Simulation summary

formula & space group & case & method & volume [Å³ per atom] & lab value \\
\hline
8H-ZnS & P6$_3$mc, hexagonal & +0.8% biaxial strain in the (0001) plane & DFT (PBE) & 20 & unstrained ZnS (8-layer polytype, P63mc): volume = 19.71 Å³/atom (diffraction) \\
TaSi$_6$C$_7$ & R3m, rhombohedral & - & PET-OMat-S (machine-learned potential) & 11 & - \\
CuSeO4 & Cmcm & +1.5% uniaxial strain along [100] & DFT (PBEsol) & 12 & - \\
KCuH$_2$O$_2$ & C2, monoclinic & at 10 GPa & DFT (PBEsol) & 10 & - \\